First-principles data

1. GdAlH₆ (space group R3̄m, no. 166): DFT-PBEsol magnetic moment 0.88 μB/atom
2. Cd₄Te₃Se (space group P4̄3m, no. 215), +1.6% (001) biaxial strain: DFT-r2SCAN volume per atom 33.9 Å^3/atom
3. C₆F₄Cl₂ (space group P2₁/c, no. 14): DD-r2SCANH calculated smallest direct gap 7.169 eV
4. Hg₂Ge₂SeS (space group P2₁/m, no. 11): DFT-r2SCAN (remark: doubtful: it includes the strain energy of another functional's geometry) energy relative to the Pmm2 ordering -2.515 meV atom⁻¹
5. NiCo₃Si₈ (space group Cmmm, no. 65), -2.4% (001) biaxial strain: PET-OMAD-S (machine-learned potential) energy relative to the unstrained structure 15.33 meV atom⁻¹, half-trace of the in-plane stress tensor (compression negative) -8.466 GPa
6. Au2HgSiSSe3 (space group Cm): DFT-PBEsol density 7.838 g/cm3, mean nearest-neighbour (NN) spacing 2.333 angstrom, a-axis lattice constant 8.582 angstrom, lattice parameter b 8.071 angstrom, length of lattice vector c 6.884 angstrom, conventional unit-cell parameter β 127.6 °
7. hcp Ta: WC volume per atom 18.2 Å^3/atom; vs measured: Ta (P-421m): volume 18.44 Å³/atom (295 K, diffraction)
8. IrNi₄ (space group I4/mmm, no. 139): DFT-PBEsol (remark: without LO-TO splitting) ω_max(Γ) 283 cm⁻¹
9. KCdN₃O₆ (space group R3, no. 146): SevenNet-l3i5 (machine-learned potential) elastic constant C44 15.84 GPa, Poisson's ratio (Hill) 0.353, polycrystalline longitudinal sound velocity 3.600 km s⁻¹, vt (polycrystal) 1.717 km s⁻¹, elastic Debye temperature θD 234.7 K
10. WAu₄ (space group R3̄m, no. 166): DFT-r2SCAN density 18.89 g/cm3, mean nearest-neighbour (NN) spacing 2.847 angstrom, a-axis lattice constant 2.870 angstrom, length of lattice vector c 35.91 angstrom, ⟨d⟩ from the Au site to its 12 NNs 2.901 angstrom
11. RuFeCoGa (space group P4/nmm, no. 129): HSE03 (remark: doubtful: it includes the strain energy of another functional's geometry) energy relative to the F4̄3m ordering -8.479 meV atom⁻¹
12. Hf₂VSe₄Te₂ (space group C2/m, no. 12), external pressure of 1.5 GPa: HSE06+D3(BJ) calculated band-gap energy 0.00 eV
13. MgSbTe₂Br (space group C2/m, no. 12): DFT (LDA) calculated band-gap energy 1.11 eV
14. Mg₄CdZnS₆ (space group P2/m, no. 10), external pressure of 8 GPa: TASK harmonic average of the effective mass of holes over crystal directions 0.749 m_e
15. Ag₇Zn₃ (space group C2/m, no. 12), -1% (001) biaxial strain: r2SCAN+D4 volume per atom 16.0 Å^3/atom
16. Ag₂Bi₂ZrO₄Se₂ (space group I4/mmm, no. 139), -0.75% (001) biaxial strain: DFT-HSE06 (remark: doubtful) 589 nm extinction coefficient 0.224
17. Ta₄CoNi₃Si₄ (space group Pmm2, no. 25): vdW-DF2 (remark: doubtful: it includes the strain energy of another functional's geometry) formation energy per atom -0.06 eV per atom
18. LiNbRuSi (space group F-43m): DFT (LDA) formation energy per atom -0.55 eV per atom
19. Co₂Ni₂Cu₃ (space group Imm2, no. 44), -1% uniaxial deformation along [001]: DFT-HSE06 magnetic moment 0.79 μB/atom
20. MnRh5Cu2 (space group I4/mmm): PET-OMat-S (machine-learned potential) lowest q = 0 optical phonon frequency ν_opt (minus sign if imaginary) 118.0 cm⁻¹
21. CaSiS3 (space group Pm-3m): DFT-r2SCAN density 2.813 g/cm3, mean nearest-neighbour (NN) spacing 2.488 angstrom, a-axis lattice constant 4.595 angstrom, ⟨d⟩ from the S site to its 2 NNs 2.297 angstrom
22. OsO₄ (space group I4̄2m, no. 121), external pressure of 1 GPa: HSE06+D3 (remark: doubtful) harmonic average of the effective mass of holes over crystal directions 4.238 m_e
23. Zr₄CoNi (space group I422, no. 97): PET-OMat-S (machine-learned potential) volume per atom 18.4 Å^3/atom
24. D023 MnPd₃ (space group I4/mmm, no. 139): MS-B86bl (remark: not the ground state; doubtful: it includes the strain energy of another functional's geometry) formation energy per atom -0.33 eV per atom